trigonal In2Ga6Se5S3 [P3m1, No. 156], biaxially strained by -1.5% in the (0001) plane / HSE06@PBE / calculated minimum vertical band gap: 1.768 eV
LaBiAl2O6 [R32] / PBEsol / lattice constant a: 5.356 Å / unit-cell edge length c: 13.00 Å / volumetric mass density: 7.679 g/cm³ / mean nearest-neighbour distance: 2.007 Å
fluorite-type barium chloride, under uniaxial strain of +1.5% in the [001] direction / PBE / electron band mass: 0.41 m0
tetragonal ordered Sc0.5Al0.5N [P4/mmm, No. 123], biaxially strained by -1.6% in the (110) plane / PBE (remark: without LO-TO splitting) / maximum zone-center phonon frequency (no LO-TO splitting): 651 cm^-1
trigonal Re2Mo2S7Se [P3m1, No. 156] / PBE+D3(BJ) / average volume per atom: 17.3 Å3/atom
ε-InSe [P-6m2] / HSE06@PBE / calculated minimum vertical band gap: 0.940 eV [experiment: band gap = 1.31 eV (4 K, near-band-edge photoluminescence peak)]
cubic Na3CuBr4 [P-43m, No. 215] / r²SCAN / formation energy per atom: -1.43 eV atom⁻¹
In2PAs [P-4m2] / GFN1-xTB (tight binding) / average volume per atom: 27.2 Å3/atom
orthorhombic InB3N4 [Pmm2, No. 25] / rev-vdW-DF2 / volumetric mass density: 3.699 g/cm³ / mean nearest-neighbour distance: 1.526 Å / lattice constant a: 2.690 Å / b-axis lattice constant: 6.613 Å / unit-cell edge length c: 5.130 Å / mean distance d_avg of the 3 nearest atoms from the In site: 1.889 Å
ScYAl2O6 [P-3m1], +0.8% biaxial strain in the (11-20) plane / SevenNet-l3i5 (machine-learned potential) / average volume per atom: 11.4 Å3/atom
rhombohedral ordered PbTe0.5S0.5 [R-3m, No. 166] / PET-OMAD-S (machine-learned potential) / average volume per atom: 29.4 Å3/atom
cubic CaCu3Os4O12 [Im-3, No. 204] / PBEsol (remark: doubtful: it includes the strain energy of another functional's geometry) / formation energy per atom: -1.05 eV atom⁻¹
trigonal Mo4Cr2CN [P-3m1, No. 164] / PET-OMat-S (machine-learned potential) (remark: without LO-TO splitting) / maximum zone-center phonon frequency (no LO-TO splitting): 646 cm^-1
ZrTi3O8 [P-4m2], -3.6% biaxial strain in the (110) plane, other dimensions held / r²SCAN / strain energy Es: 43.98 meV/atom / average of the two in-plane principal stresses (tension taken as positive): -16.64 GPa
rhombohedral MgBeZn2S4 [R3m, No. 160] / PBEsol / calculated minimum vertical band gap: 2.649 eV
willemite-II Si3N4 [I-43d] / PBE (remark: doubtful: it includes the strain energy of another functional's geometry) / relative energy vs. the P63/m polymorph: 99.31 meV/atom
cubic LaAlO3 [Pm-3m], at 6 GPa / HSE06 / calculated E_gap: 5.01 eV [experiment: LaAlO3 (perovskite) at ambient pressure: band gap = 5.6 eV (d-state bandgap)]
PdNi3Sn4 [Pm], +3% biaxial strain in the (100) plane, other dimensions held / LDA / DOS near EF (about ±0.2 eV): 0.316 states/eV per atom / average of the two in-plane principal stresses (tension taken as positive): 6.566 GPa
cubic ordered Mg0.75Hg0.25 [Pm-3m, No. 221] / PBEsol / K0: 47 GPa
rhombohedral CsAgF2 [R-3m, No. 166] / PET-MAD-S 1.6 (machine-learned potential) / polycrystalline shear modulus in the Voigt-Reuss-Hill approximation: 9.20 GPa / Hill-averaged Young's modulus: 25.84 GPa / elastic constant C11: 64.48 GPa / elastic constant C12: 52.40 GPa / elastic constant C13: 31.75 GPa / elastic constant C33: 54.34 GPa
hcp Al [P63/mmc] / SevenNet-0 (machine-learned potential) / K0: 77 GPa [experiment: Al (Fm-3m): bulk modulus = 70 GPa (typical value)]
monoclinic ordered Nb0.5Ta0.5Al3 [C2/m, No. 12], biaxially strained by +1% in the (001) plane / r2SCAN+rVV10 / DOS near EF (about ±0.2 eV): 0.125 states/eV per atom
M'-type lutetium tantalate, under uniaxial strain of +1.5% in the [010] direction / LAK (remark: doubtful) / electron band mass: 2.10 m0
hexagonal Sc2Zn2CP2 [P-6m2, No. 187], (0001) biaxial strain, ε∥ = -3.6%, ε⊥ = 0 / PW91 (remark: doubtful: it includes the strain energy of another functional's geometry) / strain energy Es: 33.50 meV/atom
rhombohedral SrAg2ZrSn2 [R3m, No. 160], biaxially strained by +1.6% in the (0001) plane / PBEsol / average volume per atom: 25.2 Å3/atom
trigonal ScGe2SbTe5 [P3m1, No. 156] / PBE0 / calculated minimum vertical band gap: 1.328 eV
Cd2SeTe [R3m] / PBE / average volume per atom: 32.7 Å3/atom
orthorhombic indium oxyfluoride [Fddd, No. 70] / PBEsol (remark: doubtful: it includes the strain energy of another functional's geometry) / formation energy per atom: -2.04 eV atom⁻¹
MgZn2S2Se [P3m1], -1.5% biaxial strain in the (0001) plane / revPBE / strain energy Es: 3.895 meV/atom / average of the two in-plane principal stresses (tension taken as positive): -1.813 GPa
FeCo2S4 [Fd-3m] / RPBE / K0: 135 GPa
monoclinic Pd3Ni5Si8 [Pm, No. 6], biaxially strained by -1.5% in the (010) plane / PBE / lattice constant a: 7.795 Å / b-axis lattice constant: 3.476 Å / unit-cell edge length c: 7.824 Å / volumetric mass density: 6.586 g/cm³ / mean nearest-neighbour distance: 2.323 Å / shortest bond length from Si to its first coordination sphere: 2.265 Å
orthorhombic ordered Ta0.375Nb0.625N [Imm2, No. 44], under uniaxial strain of +1.2% in the [001] direction / PBE / average volume per atom: 10.8 Å3/atom